First-principles data

| Formula | Symmetry | System | Method | Remark | Result | measured |
|---|---|---|---|---|---|---|
| rock salt ScN | - | - | PBE | - | density of states within about 0.2 eV of the Fermi level 0.019 states/eV per atom | - |
| NaBr2F | P4/mmm | - | LDA | - | lowest optical phonon at the zone centre (negative if imaginary) 48.87 cm⁻¹ | - |
| TiPtPd₂Si₄ | Pm | -1% axial strain in the [010] direction | PBE | - | density of states within about 0.2 eV of the Fermi level 0.538 states/eV per atom | - |
| Si₇C₃Ge₄ | R3m | (0001) plane strained biaxially by -3%, remaining dimensions unchanged | GFN1-xTB (tight binding) | - | density of states within about 0.4 eV of the Fermi level 0.137 states/eV per atom | - |
| VFeSb | F4̄3m | in the NbFeSb lattice | PBEsol | - | shear modulus (Hill average) 49.49 GPa; Young's modulus (Hill average) 130.5 GPa; elastic constant C11 225.7 GPa; elastic constant C12 66.74 GPa; elastic constant C44 35.69 GPa | - |
| SnSe₂ | - | isolated sheet | PBE | - | electron affinity 5.5 eV | - |
| ZnB₂ZrO₆ | R3̄ | in the CdB₂ZrO₆ lattice | PBE | doubtful | mean electron effective mass 1.25 electron masses | - |
| Li₂TiF₆ | P4₂/mnm | - | PBE | - | volume 11 Å³ per atom | volume 10.64 Å³/atom (diffraction) |
| β-Ti | - | - | PBEsol | - | density 4.807 g/cm³; mean distance to the nearest neighbour 2.780 Å; lattice constant a 3.210 Å; shortest distance from Ti to another atom 2.780 Å | density 4.35 g/cm³ (β, high-temperature phase, first solid formed on freezing), a = 3.311 Å (β, A2 (bcc), phase stable above about 882 C) |
| Ba3HfTi2O9 | Pmm2 | -0.8% biaxial strain in the (001) plane | r2SCAN | doubtful | hole mass (harmonic mean over directions) 1.309 m_e | - |
| ordered W₀.₅Mo₀.₅PBr | P6̄m2 | - | LDA | - | density of states within about 0.2 eV of the Fermi level 0.963 states/eV per atom | - |
| PtS₂ | P3̄m1 | under uniaxial strain of -1.5% in the [112̄0] direction, other dimensions fixed | MACE-MPA-0+D3(BJ) (machine-learned potential) | doubtful: it relaxed to a cell whose proportions differ from the given one's by over 8% | energy relative to the unstrained cell 2.535 meV/atom; uniaxial stress, positive in tension -3.030 GPa | - |
| TmP | Fm3̄m | - | r2SCAN+D4 | not the ground state | density of states within about 0.2 eV of the Fermi level 2.520 states/eV per atom; mean Fermi velocity 1.154 10⁵ m/s; spin polarisation near the Fermi level -91.61 %; largest spin moment on one atom 1.673 μB | - |
| FePtNi₆ | Pmm2 | +1% (001) biaxial strain | PET-OMat-S (machine-learned potential) | - | volume 12 Å³ per atom | - |
| GaBP₂ | R3m | -0.5% axial strain in the [0001] direction | PBEsol | - | lowest optical phonon at the zone centre (negative if imaginary) 122.0 cm⁻¹ | - |
| scheelite-type PbWO₄ | - | pressurized to 6 GPa | r2SCAN+rVV10 | - | mean electron effective mass 0.97 electron masses | - |
| Pt2GeSi | Pmc21 | - | MACE-MPA-0 (machine-learned potential) | - | bulk modulus 170 GPa | - |
| ordered In₀.₅AlGa₀.₅Se₃ | - | isolated sheet, under an in-plane biaxial strain of +1.2% | optB88-vdW | doubtful | ionization potential 6.1 eV | - |
| NbMg | Pm-3m | - | PBEsol | - | density 5.335 g/cm³; mean distance to the nearest neighbour 2.872 Å; lattice constant a 3.317 Å; mean distance from the Nb site to its 8 nearest neighbours 2.872 Å | - |
| hcp Ru | P6₃/mmc | -0.5% (0001) biaxial strain | PBEsol | without LO-TO splitting | highest zone-center phonon frequency 265 cm⁻¹ | - |
| TiMo₃N₄ | P3̄m1 | - | MACE-MPA-0 (machine-learned potential) | - | bulk modulus 395 GPa | - |
| ordered Hf₀.₂₅Zr₀.₇₅O₂ | Pmmm | - | HSE06 | - | calculated band gap 5.0 eV | - |
| BaAg₂Pb | R3̄m | - | PET-OMat-S (machine-learned potential) | - | volume 31 Å³ per atom | - |
| ordered SnS₀.₇₅Se₀.₂₅Te | P3m1 | - | rev-vdW-DF2 | doubtful: the average over energy may be far from the value at the Fermi level itself, and can even change the other way | density of states within about 0.4 eV of the Fermi level 0.429 states/eV per atom | - |